formula  space group  case  functional  remark  volume [Å³/atom]  experiment
Li3Tl  Fm-3m  at 4.5 GPa  DFT (r2SCAN)  -  16.0  Li3Tl (Fm-3m) at ambient pressure: volume 18.55 Å³/atom (diffraction)
MoSrAsO6  P312, trigonal  -  vdW-DF2  -  14.7  -
NaBiTe2  R-3m  -  DFT-PBEsol  -  32.1  -
zinc-blende BeSe  F-43m  -  SevenNet-0 (machine-learned potential)  -  17.5  -
Al3CuTi2  R-3m, rhombohedral  -  hybrid DFT (HSE06)  -  15.2  -
Mn2PbO6  P-31m, trigonal  -  HSE12s  not the ground state  10.3  -
Al2Fe2La2C  C2/m, monoclinic  -  PET-OMat-S (machine-learned potential)  -  19.1  -
Ni4CoMn  Pmm2, orthorhombic  -  MEAM (force field)  -  11.2  -
SnMnRb2S4  I-42m, tetragonal  -  DFT (r2SCAN)  -  27.0  -
Ga4NP2Bi  R3m, rhombohedral  -  hybrid DFT (HSE06)  -  20.5  -
MgHg2Zn3Te6  P3m1  -2.4% uniaxial strain along [0001]  BLYP+U  -  34.4  -
MoTeS4  P2/m, monoclinic  +3% biaxial strain in the (100) plane  r2SCAN+rVV10  -  23.5  -
Nowotny–Juza ZnLiAs  -  at 4.5 GPa  DFT-PBEsol  -  15.9  -
stannite Cu2CdGeSe4  I-42m  -1.2% biaxial strain in the (001) plane  DFT-PBEsol  -  22.4  -
B3PSb2  P3m1, trigonal  -  OFR2  -  16.0  -
Ba2N2Br  C2/c, monoclinic  -1.6% uniaxial strain along [100]  hybrid DFT (HSE06)  -  25.0  -
AgNaSe  P63/mmc, hexagonal  -  PET-MAD-S 1.6 (machine-learned potential)  -  22.5  -
Y10PN  P2/m, monoclinic  +3% biaxial strain in the (001) plane  optB88-vdW  -  29.5  -
Ir6TiHfSc4  C2/m, monoclinic  -  PET-OMat-S (machine-learned potential)  -  16.8  -
Cd2ZnMg3Cl6  C2/m, monoclinic  -  PET-OMat-S (machine-learned potential)  -  31.4  -
InRuAs  P-62m  -  optB88-vdW  -  18.2  -
RbHS  Cmcm, orthorhombic  at 6 GPa  MS-PBEl  -  20.5  -
Al3Cu2La  P6/mmm, hexagonal  -  DFT-PBEsol  -  17.3  -
PdPtFe2  P4/mmm, tetragonal  +2.4% biaxial strain in the (001) plane  HISS  doubtful: it relaxed to a cell whose proportions differ from the given one's by over 8%  15.0  -
GaIn3NAs3  Cm, monoclinic  -  hybrid DFT (HSE06)  -  23.4  -
CO2  C2, monoclinic  -  HISS  -  8.9  CO2 (Pa-3): volume 14.82 Å³/atom (150 K, diffraction)
stannite Cu2MnSnS4  I-42m  +0.5% biaxial strain in the (110) plane  hybrid DFT (HSE06)  -  20.9  -
MgAgKSeS  P-1, triclinic  -  DFT-PBEsol  -  25.8  -
Al2Se5  I4/m, tetragonal  -0.5% biaxial strain in the (001) plane  DFT-PBEsol  -  23.4  -
SrGeN2  I-42d  -  DFT (r2SCAN)  -  14.3  -
BiHgZn2I3  Pm, monoclinic  -  PET-OMAD-S (machine-learned potential)  doubtful: it relaxed to a cell whose proportions differ from the given one's by over 8%  38.4  -
IrRhCdGa  F-43m  -  DFT (r2SCAN)  -  15.0  -